Calculated properties

| formula | space group | system | functional | result | expt. |
|---|---|---|---|---|---|
| galena (lead sulphide) | Fm-3m, no. 225 | - | DFT (r2SCAN) | volume 27 Å³ per atom | volume 25.91 Å³/atom (150 K, diffraction) |
| rhombohedral ordered Ga0.5Al0.5N | R-3m, no. 166 | - | DFT (PBE) | theoretical widest gap near the Fermi level 2.051 eV; theoretical gap between filled and empty levels 2.051 eV | - |
| tetragonal SrHBr (strontium hydride bromide) | P4/nmm, no. 129 | neutral H-site vacancy, 24-atom host supercell | HSE06@PBE | theoretical widest gap near the Fermi level 3.054 eV; theoretical gap between filled and empty levels 1.562 eV; net spin moment of the cell 1 μB; largest spin moment on one atom 0.037 μB | - |
| HfZrO4 | P-4m2 | neutral Hf vacancy, 24-atom cell, from the pure elements | SevenNet-l3i5+D3(BJ) (machine-learned potential) | defect formation energy 16.7 eV | - |
| SrH2 | Fm-3m | - | r2SCAN+D4 | highest zone-centre vibration of the computed cell 1048 cm⁻¹ | - |
| InGaAs2 | P3m1 | (11-20) surface, 10.3 Å film | DFT (PBEsol) | mean distance to the nearest neighbour 2.486 Å; distance between the film's outermost nuclei 8.973 Å; shortest distance between two atoms 2.410 Å | - |
| cubic MgZnAl4O8 | F-43m, no. 216 | - | DFT (PBEsol) | mean electron mass 0.36 electron masses | - |
| HfZrSi2O8 | I-4 | Ge substituting for Si (site 1 of 2), 1 in 4 | vdW-DF | theoretical widest gap near the Fermi level 4.181 eV; theoretical gap between filled and empty levels 4.181 eV | - |